At the DFT-PBEsol level, Cd₃Mg₃SSe₅ in P3m1 shows a crystallographic density D_x of 4.357 g/cm3, an average nearest-neighbour interatomic distance of 2.571 Å, an a of 4.231 Å, a lattice constant c of 20.57 Å and an average Mg-site bond length (4 nearest neighbors) of 2.559 Å.
According to r2SCAN+D3(BJ), C₁₀H₁₂P₂O₄ in P1̄ has a crystallographic density D_x of 1.463 g/cm3, an average nearest-neighbour interatomic distance of 1.214 Å, an a of 5.490 Å, a unit-cell parameter b of 6.244 Å, a lattice constant c of 8.882 Å and an average P-site bond length (2 nearest neighbors) of 1.413 Å.
According to DFT (r2SCAN), ordered AlAs₀.₅Sb₀.₅ in R3m has a crystallographic density D_x of 3.983 g/cm3, an average nearest-neighbour interatomic distance of 2.529 Å, an a of 4.193 Å, a lattice constant c of 41.18 Å and an average Al-site bond length (4 nearest neighbors) of 2.572 Å.
At the DFT (r2SCAN) level, Hf2C in P-3m1 shows a crystallographic density D_x of 12.40 g/cm3, an average nearest-neighbour interatomic distance of 2.274 Å, an a of 3.280 Å, a lattice constant c of 5.302 Å and an average Hf-site bond length (3 nearest neighbors) of 2.274 Å.
According to r2SCAN+D3(BJ), C₂N₂Se₃ in Pnma has a crystallographic density D_x of 3.252 g/cm3, an average nearest-neighbour interatomic distance of 1.524 Å, an a of 9.973 Å, a unit-cell parameter b of 13.39 Å, a lattice constant c of 4.418 Å and an average distance from the Se site to its first coordination shell of 2.093 Å. In the lab, it shows a = 10.14, b = 13.451, c = 4.514 Å (diffraction, on the paper's own axes).
At the DFT-PBEsol level, the Fe-Co compound FeCo₅ in Cmmm shows a crystallographic density D_x of 9.219 g/cm3, an average nearest-neighbour interatomic distance of 2.429 Å, an a of 3.467 Å, a unit-cell parameter b of 10.51 Å, a lattice constant c of 3.466 Å and an average Co-site bond length (12 nearest neighbors) of 2.457 Å.
According to DFT (r2SCAN), the Ti-V-Al compound Ti₄VAl₃ in I4/mmm has a crystallographic density D_x of 4.261 g/cm3, an average nearest-neighbour interatomic distance of 2.709 Å, an a of 4.397 Å, a lattice constant c of 13.04 Å and an average distance from the Al site to its first coordination shell of 2.886 Å.
At the DFT (r2SCAN) level, ordered Hf₀.₅Ti₀.₅Si₂C₃ in Cm shows a crystallographic density D_x of 4.887 g/cm3, an average nearest-neighbour interatomic distance of 1.920 Å, an a of 5.531 Å, a unit-cell parameter b of 9.726 Å, a lattice constant c of 5.520 Å and a lattice angle β of the conventional cell of 110.0 degrees.
At the DFT (r2SCAN) level, ordered In₀.₄Ga₀.₂Al₀.₄N in I4̄m2 shows a crystallographic density D_x of 5.613 g/cm3, an average nearest-neighbour interatomic distance of 1.985 Å, an a of 3.275 Å, a lattice constant c of 23.35 Å and an average N-site bond length (4 nearest neighbors) of 2.016 Å.
According to DFT (r2SCAN), the calcium lead molybdenum oxide CaPbMo₂O₈ in I4̄ has a crystallographic density D_x of 5.597 g/cm3, an average nearest-neighbour interatomic distance of 1.906 Å, an a of 5.354 Å, a lattice constant c of 11.74 Å and an average Pb-site bond length (8 nearest neighbors) of 2.586 Å.
According to DFT-PBEsol, ordered FeSi₀.₂₅Ge₀.₇₅ in Cm (ferromagnetic (010) sheets with alternating magnetization) has a crystallographic density D_x of 7.733 g/cm3 and an average nearest-neighbour interatomic distance of 2.359 Å.
At the DFT (r2SCAN) level, the Ba-Cu-Cd-Al compound Ba₂CuCd₄Al₃ in P4̄m2 shows a crystallographic density D_x of 5.689 g/cm3, an average nearest-neighbour interatomic distance of 2.922 Å, an a of 4.792 Å, a lattice constant c of 11.04 Å and an average Cu-site bond length (4 nearest neighbors) of 2.713 Å.
According to r2SCAN+D3(BJ), CF₄ in C2/c has a crystallographic density D_x of 2.312 g/cm3, an average nearest-neighbour interatomic distance of 1.324 Å and a lattice angle β of the conventional cell of 119.6 degrees.
At the DFT-PBEsol level, TaCo2 in Fd-3m (+0.75% biaxial strain in the (001) plane) shows a crystallographic density D_x of 13.43 g/cm3, an average nearest-neighbour interatomic distance of 2.481 Å, a minimum distance from Co to its nearest neighbors of 2.350 Å, a longest Co–X distance (X = first-shell neighbor) of 2.366 Å and a perpendicular strain ε_⊥ along the (001) normal of -0.665 %. As measured, unstrained TaCo2 (α, MgZn2 type, P63/mmc) has a density of 12.73 g/cm³ (X-ray density, X-ray diffraction).
According to rev-vdW-DF2, Hf₃PtSe₇Te in P3m1 has a crystallographic density D_x of 7.875 g/cm3, an average nearest-neighbour interatomic distance of 2.658 Å, an a of 3.771 Å, a lattice constant c of 24.15 Å and an average Pt-site bond length (6 nearest neighbors) of 2.597 Å.
At the DFT (r2SCAN) level, the Re-Fe-Al compound ReFe₂Al in F4̄3m shows a crystallographic density D_x of 10.46 g/cm3, an average nearest-neighbour interatomic distance of 2.558 Å, an a of 5.909 Å and an average Re-site bond length (8 nearest neighbors) of 2.558 Å.